{"compound": "La2ThO5", "space_group": "R-3m", "system": "temperature: 300", "method": "Boltzmann equation in PET-MAD, on a structure that the potential relaxed and DFT didn't", "mean LTC at 300 K (phonon Boltzmann equation, machine-learned force field) [W/(m·K)]": 3.53, "phonon thermal conductivity in the direction of highest conductivity at 300 K from Boltzmann transport calculations with an ML potential [W/(m·K)]": 4.16, "lattice thermal conductivity along the least conductive direction at 300 K (BTE, machine-learned potential) [W/(m·K)]": 2.26, "anisotropy factor κ_lat(max)/κ_lat(min) at T = 300 K from the BTE with MLIP force constants": 1.84, "mean lattice contribution to the thermal conductivity at 300 K with all elements monoisotopic (Boltzmann equation, machine-learnt potential) [W/(m·K)]": 3.53, "average phonon broadening relative to mode frequency at 300 K from the BTE with a machine-learning force field [%]": 3.6}
{"compound": "potassium dichloroiodate(I) (KICl2)", "space_group": "#166", "method": "PBE", "volume [Å³ per atom]": 43.4, "experimental value": "KICl2 (P21/c): volume = 33.47 Å³/atom (diffraction)"}
{"compound": "VO2F", "space_group": "P1", "method": "r²SCAN", "ε_inf": 4.58, "frequency of the lowest-lying optic mode at the zone centre [cm-1]": 68, "maximum phonon frequency ω_max at Γ (with NAC) [cm-1]": 1056, "average polar-mode frequency ⟨ω⟩ [cm-1]": 174}
{"compound": "cesium tetrafluoroargentate(III) (CsAgF4)", "space_group": "#119", "method": "r²SCAN", "heat of formation [eV/atom]": -1.85}
{"compound": "Bi2HfMgO6", "space_group": "#14", "system": "temperature: 300", "method": "Boltzmann equation in PET-MAD, on a structure that the potential relaxed and DFT didn't", "proportion of lattice thermal conductivity due to interband phonon tunnelling at 300 K (Boltzmann transport, machine-learned interatomic potential) [%]": 33, "4ph share of the total scattering rate of heat-carrying phonons at 300 K (phonon BTE with an ML potential) [%]": 19, "phonon MFP at 50% of cumulative κ_L at 300 K from the Boltzmann transport equation with an MLIP [nm]": 3.5}
{"compound": "alpha-stannous oxide", "space_group": "#129", "method": "vdW-DF3-opt2", "calculated energy band gap [eV]": 0.21, "experimental value": "band gap = 0.7 eV"}
{"compound": "Ba2LiMg2N3", "space_group": "#194", "method": "r²SCAN", "heat of formation [eV/atom]": -0.59}
{"compound": "Al3BaMg2", "space_group": "#191", "system": "wavelength: 250, thickness: 10", "method": "PBEsol", "b* component in CIE L*a*b* color space": -2, "CIELAB chroma": 2, "flat-surface absorptance averaged over the solar spectrum [%]": 31, "light transmittance τ_v of a layer of thickness 10 nm under daylight illumination [%]": 17, "width of the photon-energy interval showing hyperbolic behaviour [eV]": 0.00, "polarization contrast in reflectance at 250 nm [points]": 7}